{"compound": "LiNbO3-type zinc metastannate", "space_group": "R3c, rhombohedral", "system": "[1-100] axis strained uniaxially by +2.4%", "method": "PET-OMat-S (machine-learned potential)", "average volume per atom [Å^3/atom]": 11.9}
{"compound": "Lu₆TaO₁₂", "space_group": "R-3, rhombohedral", "method": "MACE-MPA-0 (machine-learned potential)", "average volume per atom [Å^3/atom]": 12.9}
{"compound": "AgF2", "space_group": "Cmce", "system": "+1% biaxial strain in the (010) plane", "method": "rVV10", "average volume per atom [Å^3/atom]": 14.6, "expt.": "unstrained AgF2 (Pbca): volume 13.80 Å³/atom (diffraction)"}
{"compound": "Al₄N₂PAs", "space_group": "Pmm2, orthorhombic", "method": "r²SCAN+D3(BJ)", "average volume per atom [Å^3/atom]": 20.0}